DFT results

1. Fe3C (space group P6322), -0.75% biaxial strain in the (0001) plane: MS0 net magnetic moment μ 1.6 μ_B/atom; vs experimental value: unstrained Fe3C (cementite, Pnma): saturation moment per atom 1.2 μB (291 K, average per Fe atom at 18 C)
2. Nb3Ti3Ge4 (space group Amm2): r2SCAN computed energy gap 0.0 eV
3. AsSeCl (space group P21/m): MACE-MPA-0+D3(BJ) (machine-learned potential) (remark: without LO-TO splitting) highest-frequency Γ mode without LO–TO splitting 269 cm⁻¹
4. C9H8ClNO3 (space group P-1), at p = 6 GPa: optB86b-vdW computed minimum direct band gap 2.870 eV
5. NbTaScYO8 (space group P2), under uniaxial strain of +3% in the [100] direction: r2SCAN a-axis lattice constant 5.135 Å, b lattice parameter 5.552 Å, c 5.133 Å, density 6.093 g/cc, average nearest-neighbour interatomic distance 1.965 Å, shortest Y–X distance (X in the first shell) 2.217 Å
6. α-MoB2 (space group P6/mmm): PET-MAD-S 1.6 (machine-learned potential) V/N 9 Å³/atom; vs experimental value: volume 8.27 Å³/atom (diffraction)
7. HgNa2Cs2Sb2 (space group R-3m): PET-MAD-S 1.6 (machine-learned potential) (remark: without LO-TO splitting) highest-frequency Γ mode without LO–TO splitting 195 cm⁻¹
8. V4GaC2As (space group P-6m2): PBEsol (remark: without LO-TO splitting) highest-frequency Γ mode without LO–TO splitting 693 cm⁻¹
9. Cs2UCl6 (cesium hexachlorouranate(IV)) (space group P-3m1): PBEsol formation energy per atom -1.9 eV atom⁻¹; vs experimental value: formation enthalpy -1994 kJ/mol (298 K, solution calorimetry in hydrochloric acid)
10. Bi2Sb2STe5 (space group P2/m), biaxially strained by +1% in the (001) plane: rev-vdW-DF2 V/N 33 Å³/atom
11. rock-salt neptunium monoselenide: HSE06 V/N 24 Å³/atom
12. Bi2In8Ag (space group C2/m): PBEsol shortest Bi–X distance (X in the first shell) 3.249 Å, longest Bi–neighbour distance in the first coordination sphere 3.944 Å